| formula | space group | case | measured | theory | remark | cell volume per atom [Å3/atom] |
|---|---|---|---|---|---|---|
| CsAsCl4 | Cmmm | - | - | r²SCAN | - | 34.9 |
| B1 NaF | - | at a pressure of 9 GPa | NaF (Fm-3m) at ambient pressure: volume 12.49 Å³/atom (341 K, diffraction) | r²SCAN+rVV10 | - | 10.6 |
| hcp Mg | P63/mmc | biaxial ε∥ = -1.6%, (11-20) plane | unstrained Mg (P63/mmc): volume 23.79 Å³/atom (diffraction) | PET-OMAD-S (machine-learned potential) | - | 22.0 |
| CdPTe3 | C2/m | - | - | PET-OMAD-S+D3(BJ) (machine-learned potential) | - | 27.4 |
| InGeSbTe4 | I-4m2 | - | - | PBEsol | - | 30.1 |
| Al6P3AsSb2 | Pm | - | - | SevenNet-0 (machine-learned potential) | - | 23.8 |
| TaNbMo2Al12 | Pmmm | biaxial ε∥ = +1.5%, (001) plane | - | PBEsol | - | 15.6 |
| Sr2ZnMoO6 | Fm-3m | biaxial ε∥ = -2%, (110) plane | unstrained Sr2ZnMoO6 (I4/m): volume 12.46 Å³/atom (diffraction) | PBE | - | 12.6 |
| Hf3ZrO8 | P-42m | biaxial ε∥ = -1.2%, (001) plane | - | PET-MAD-S 1.6+D3(BJ) (machine-learned potential) | - | 10.9 |
| W2SO9 | Cmmm | at 3 GPa | - | PBE | - | 13.2 |
| AlSc3O6 | R3 | -3% [0001] uniaxial strain | - | rigid-ion Morse (force field) | - | 10.8 |
| W2MoCrN4 | Cm | biaxial ε∥ = -1.5%, (100) plane | - | PBE | doubtful | 9.5 |
| Se3Cl2 | P21/c | +1.2% uniaxial strain along [100] | - | PBE+D3(BJ) | - | 26.0 |
| SiGe | Cm | biaxial ε∥ = +0.8%, (010) plane | - | r²SCAN | - | 21.7 |
| CsPd2O3 | R-3m | - | - | PBEsol | - | 18.4 |
| ZnSeO4 | Cmcm | - | - | SevenNet-l3i5 (machine-learned potential) | - | 12.9 |
| BN | Fmm2 | +0.75% biaxial strain in the (010) plane | unstrained BN (F-43m): volume 5.91 Å³/atom (diffraction) | rev-vdW-DF2 | - | 9.1 |
| MnP-type NiSi | Pnma | +1% biaxial strain in the (001) plane | unstrained NiSi (Pnma): volume 12.10 Å³/atom (diffraction) | PBEsol | - | 12.0 |
| InAlPAs | R3m | -1.5% biaxial strain in the (0001) plane | - | PBEsol | - | 23.6 |
| wurtzite AlSb | - | - | AlSb (F-43m): volume 28.86 Å³/atom (diffraction) | r²SCAN+D4 | - | 29.2 |
| LiH | Fm-3m | - | volume 8.45 Å³/atom (diffraction) | PBEsol | - | 7.9 |
| NaBiZr2O6 | P4/mmm | - | - | MACE-MPA-0+D3(BJ) (machine-learned potential) | - | 14.2 |
| AsSbSeTe2 | R3m | - | - | r²SCAN+rVV10 | - | 28.8 |
| GeTi2O6 | C222 | - | - | rigid-ion Morse (force field) | - | 18.5 |